{"formula": "La2InScO6", "sg": "R3", "xc": "DFT (PBEsol)", "ρ [g/cm3]": 6.466, "average nearest-neighbor distance [Å]": 2.150, "length of lattice vector a [Å]": 5.789, "lattice parameter c [Å]": 14.17, "mean nearest-neighbour (NN) distance of indium for a coordination number of 6 [Å]": 2.167, "mean nearest-neighbour (NN) distance of lanthanum for a coordination number of 6 [Å]": 2.479}
{"formula": "calcite-type TiBO3", "xc": "DFT (PBE)", "ρ [g/cm3]": 3.704, "average nearest-neighbor distance [Å]": 1.527, "length of lattice vector a [Å]": 4.702, "lattice parameter c [Å]": 14.99, "mean nearest-neighbour (NN) distance of titanium for a coordination number of 6 [Å]": 2.080, "experimental value": "a = 4.672, c = 14.949 Å (diffraction)"}
{"formula": "Cd4HgTe3Se2", "sg": "Imm2, no. 44", "xc": "DFT (r2SCAN)", "ρ [g/cm3]": 6.048, "average nearest-neighbor distance [Å]": 2.718, "length of lattice vector a [Å]": 4.534, "length of lattice vector b [Å]": 22.62, "lattice parameter c [Å]": 6.376, "mean nearest-neighbour (NN) distance of tellurium for a coordination number of 4 [Å]": 2.828}
{"formula": "Hf3SnS5Se2Te", "sg": "Cm, no. 8", "xc": "DFT (PBE)", "ρ [g/cm3]": 5.929, "average nearest-neighbor distance [Å]": 2.609, "length of lattice vector a [Å]": 13.07, "length of lattice vector b [Å]": 7.525, "lattice parameter c [Å]": 7.651, "lattice parameter β (conventional cell) [deg]": 125.0}
{"formula": "AlGaB2N4", "sg": "Amm2", "xc": "DFT (PBEsol)", "ρ [g/cm3]": 4.409, "average nearest-neighbor distance [Å]": 1.692, "length of lattice vector a [Å]": 2.805, "length of lattice vector b [Å]": 5.604, "lattice parameter c [Å]": 8.353, "mean nearest-neighbour (NN) distance of boron for a coordination number of 4 [Å]": 1.640}
{"formula": "Co5Pd3N2", "sg": "I4/mmm, no. 139", "xc": "DFT (PBE)", "ρ [g/cm3]": 9.250, "average nearest-neighbor distance [Å]": 2.075, "length of lattice vector a [Å]": 5.382, "lattice parameter c [Å]": 7.958, "mean nearest-neighbour (NN) distance of cobalt for a coordination number of 2 [Å]": 1.901, "mean nearest-neighbour (NN) distance of palladium for a coordination number of 2 [Å]": 2.492}
{"formula": "Ga2PSb", "sg": "Pmc21", "xc": "DFT (PBE)", "ρ [g/cm3]": 4.841, "average nearest-neighbor distance [Å]": 2.466, "length of lattice vector a [Å]": 4.127, "length of lattice vector b [Å]": 7.150, "lattice parameter c [Å]": 6.793, "mean nearest-neighbour (NN) distance of phosphorus for a coordination number of 4 [Å]": 2.423}
{"formula": "Zr3Ru3V2Si", "sg": "P-6, no. 174", "xc": "DFT (PBE)", "ρ [g/cm3]": 7.850, "average nearest-neighbor distance [Å]": 2.601, "length of lattice vector a [Å]": 6.566, "lattice parameter c [Å]": 4.005, "mean nearest-neighbour (NN) distance of silicon for a coordination number of 9 [Å]": 2.679, "mean nearest-neighbour (NN) distance of vanadium for a coordination number of 9 [Å]": 2.697}
{"formula": "Sn3Se4S2", "sg": "P-1, no. 2", "xc": "PBE+D3(BJ)", "ρ [g/cm3]": 5.521, "average nearest-neighbor distance [Å]": 2.647, "length of lattice vector a [Å]": 6.550, "length of lattice vector b [Å]": 6.550, "lattice parameter c [Å]": 7.045, "mean nearest-neighbour (NN) distance of sulfur for a coordination number of 3 [Å]": 2.600}
{"formula": "Sb4SeS3I4", "sg": "Pm, no. 6", "xc": "PBE+D3(BJ)", "ρ [g/cm3]": 5.527, "average nearest-neighbor distance [Å]": 2.736, "length of lattice vector a [Å]": 8.478, "length of lattice vector b [Å]": 4.070, "lattice parameter c [Å]": 10.19, "lattice parameter β (conventional cell) [deg]": 90.59}
{"formula": "WPtTe4", "sg": "P21/m", "xc": "r2SCAN+D3(BJ)", "ρ [g/cm3]": 9.268, "average nearest-neighbor distance [Å]": 2.694, "length of lattice vector a [Å]": 6.580, "length of lattice vector b [Å]": 3.793, "lattice parameter c [Å]": 12.93, "lattice parameter β (conventional cell) [deg]": 98.98}
{"formula": "Sb4SeS5", "sg": "Cm, no. 8", "xc": "PBE+D3(BJ)", "ρ [g/cm3]": 5.012, "average nearest-neighbor distance [Å]": 2.706, "length of lattice vector a [Å]": 18.38, "length of lattice vector b [Å]": 3.903, "lattice parameter c [Å]": 6.759, "lattice parameter β (conventional cell) [deg]": 97.12}
{"formula": "Sc2TaNbN4O2", "sg": "Amm2, no. 38", "xc": "DFT (r2SCAN)", "ρ [g/cm3]": 4.584, "average nearest-neighbor distance [Å]": 1.950, "length of lattice vector a [Å]": 5.625, "length of lattice vector b [Å]": 5.500, "lattice parameter c [Å]": 10.58, "mean nearest-neighbour (NN) distance of niobium for a coordination number of 5 [Å]": 2.011}
{"formula": "Pb4Sn4S4TeSe3", "sg": "R3m, no. 160", "xc": "DFT (PBEsol)", "ρ [g/cm3]": 7.062, "average nearest-neighbor distance [Å]": 2.914, "length of lattice vector a [Å]": 8.423, "lattice parameter c [Å]": 20.62, "mean nearest-neighbour (NN) distance of selenium for a coordination number of 6 [Å]": 3.021, "mean nearest-neighbour (NN) distance of tellurium for a coordination number of 6 [Å]": 3.083}
{"formula": "ZrTiGe2O8", "sg": "Immm, no. 71", "xc": "DFT (PBEsol)", "ρ [g/cm3]": 5.420, "average nearest-neighbor distance [Å]": 1.930, "length of lattice vector a [Å]": 5.946, "length of lattice vector b [Å]": 6.461, "lattice parameter c [Å]": 6.576, "mean nearest-neighbour (NN) distance of titanium for a coordination number of 6 [Å]": 1.964}
{"formula": "InAg2AuO2", "sg": "P21/m", "xc": "DFT (PBE)", "ρ [g/cm3]": 7.696, "average nearest-neighbor distance [Å]": 2.119, "length of lattice vector a [Å]": 4.844, "length of lattice vector b [Å]": 7.911, "lattice parameter c [Å]": 6.310, "lattice parameter β (conventional cell) [deg]": 92.98}
{"formula": "Sc3AlN4", "sg": "Pm-3m", "xc": "DFT (r2SCAN)", "ρ [g/cm3]": 4.213, "average nearest-neighbor distance [Å]": 2.206, "length of lattice vector a [Å]": 4.412, "mean nearest-neighbour (NN) distance of scandium for a coordination number of 6 [Å]": 2.206, "mean nearest-neighbour (NN) distance of aluminum for a coordination number of 6 [Å]": 2.206}
{"formula": "Cu2ZnSnSTeSe2", "sg": "P1, no. 1", "xc": "DFT (PBEsol)", "ρ [g/cm3]": 5.664, "average nearest-neighbor distance [Å]": 2.365, "length of lattice vector a [Å]": 5.691, "length of lattice vector b [Å]": 5.698, "lattice parameter c [Å]": 6.943, "mean nearest-neighbour (NN) distance of selenium for a coordination number of 4 [Å]": 2.470}
{"formula": "TiSiCO6", "sg": "P2, no. 3", "xc": "DFT (PBE)", "ρ [g/cm3]": 2.495, "average nearest-neighbor distance [Å]": 1.514, "length of lattice vector a [Å]": 4.789, "length of lattice vector b [Å]": 5.568, "lattice parameter c [Å]": 5.120, "lattice parameter β (conventional cell) [deg]": 116.3}
{"formula": "BaCaSr2Zr4O12", "sg": "Imm2, no. 44", "xc": "DFT (PBEsol)", "ρ [g/cm3]": 5.293, "average nearest-neighbor distance [Å]": 2.141, "length of lattice vector a [Å]": 5.831, "length of lattice vector b [Å]": 16.50, "lattice parameter c [Å]": 5.932, "mean nearest-neighbour (NN) distance of barium for a coordination number of 12 [Å]": 2.951}
{"formula": "Co3Ir", "sg": "Imm2, no. 44", "xc": "DFT (PBE)", "ρ [g/cm3]": 12.82, "average nearest-neighbor distance [Å]": 2.532, "length of lattice vector a [Å]": 2.605, "length of lattice vector b [Å]": 8.254, "lattice parameter c [Å]": 4.446, "mean nearest-neighbour (NN) distance of cobalt for a coordination number of 12 [Å]": 2.566}
{"formula": "Cs3La2LuS6", "sg": "C2/m, no. 12", "xc": "DFT (PBEsol)", "ρ [g/cm3]": 4.832, "average nearest-neighbor distance [Å]": 2.922, "length of lattice vector a [Å]": 7.230, "length of lattice vector b [Å]": 12.52, "lattice parameter c [Å]": 8.285, "lattice parameter β (conventional cell) [deg]": 106.9}
{"formula": "ZrSnGeSiO8", "sg": "P-1, no. 2", "xc": "DFT (PBEsol)", "ρ [g/cm3]": 5.839, "average nearest-neighbor distance [Å]": 1.858, "length of lattice vector a [Å]": 4.607, "length of lattice vector b [Å]": 5.387, "lattice parameter c [Å]": 5.392, "mean nearest-neighbour (NN) distance of germanium for a coordination number of 6 [Å]": 1.922}
{"formula": "Si3Ge", "sg": "P-4m2", "xc": "DFT (PBEsol)", "ρ [g/cm3]": 3.156, "average nearest-neighbor distance [Å]": 2.367, "mean nearest-neighbour (NN) distance of silicon for a coordination number of 4 [Å]": 2.370, "mean nearest-neighbour (NN) distance of germanium for a coordination number of 4 [Å]": 2.392}
{"formula": "In3Ga3AlBN8", "sg": "Cm, no. 8", "xc": "DFT (PBE)", "ρ [g/cm3]": 5.870, "average nearest-neighbor distance [Å]": 1.893, "length of lattice vector a [Å]": 22.07, "length of lattice vector b [Å]": 3.293, "lattice parameter c [Å]": 5.647, "lattice parameter β (conventional cell) [deg]": 104.1}
{"formula": "Ga2In2AsSb3", "sg": "Cm", "xc": "DFT (PBEsol)", "ρ [g/cm3]": 5.619, "average nearest-neighbor distance [Å]": 2.598, "length of lattice vector a [Å]": 14.55, "length of lattice vector b [Å]": 4.387, "lattice parameter c [Å]": 7.605, "lattice parameter β (conventional cell) [deg]": 99.86}
{"formula": "Zr2O2TeS", "sg": "P21, no. 4", "xc": "DFT (PBE)", "ρ [g/cm3]": 5.966, "average nearest-neighbor distance [Å]": 2.311, "length of lattice vector a [Å]": 5.916, "length of lattice vector b [Å]": 5.910, "lattice parameter c [Å]": 5.958, "lattice parameter β (conventional cell) [deg]": 91.48}
{"formula": "Mg4Zn3HgSe2Te6", "sg": "Cm, no. 8", "xc": "DFT (PBE)", "ρ [g/cm3]": 4.743, "average nearest-neighbor distance [Å]": 2.644, "length of lattice vector a [Å]": 12.55, "length of lattice vector b [Å]": 8.905, "lattice parameter c [Å]": 8.884, "lattice parameter β (conventional cell) [deg]": 90.07}
{"formula": "TiCrFe2S4", "sg": "P2/m, no. 10", "xc": "DFT (PBE)", "ρ [g/cm3]": 4.838, "average nearest-neighbor distance [Å]": 2.421, "mean nearest-neighbour (NN) distance of titanium for a coordination number of 6 [Å]": 2.463, "mean nearest-neighbour (NN) distance of chromium for a coordination number of 6 [Å]": 2.424}
{"formula": "Y3ThP8", "sg": "Pm, no. 6", "xc": "DFT (PBEsol)", "ρ [g/cm3]": 5.451, "average nearest-neighbor distance [Å]": 2.635, "length of lattice vector a [Å]": 6.535, "length of lattice vector b [Å]": 3.629, "lattice parameter c [Å]": 9.591, "lattice parameter β (conventional cell) [deg]": 90.62}
{"formula": "HfSnTe3S", "sg": "Pm, no. 6", "xc": "r2SCAN+D3(BJ)", "ρ [g/cm3]": 6.439, "average nearest-neighbor distance [Å]": 2.721, "length of lattice vector a [Å]": 6.620, "length of lattice vector b [Å]": 3.852, "lattice parameter c [Å]": 7.202, "lattice parameter β (conventional cell) [deg]": 91.04}
{"formula": "Cd4TeSe3", "sg": "P-43m, no. 215", "xc": "DFT (PBE)", "ρ [g/cm3]": 5.439, "average nearest-neighbor distance [Å]": 2.709, "length of lattice vector a [Å]": 6.288, "mean nearest-neighbour (NN) distance of tellurium for a coordination number of 4 [Å]": 2.811, "mean nearest-neighbour (NN) distance of selenium for a coordination number of 4 [Å]": 2.694}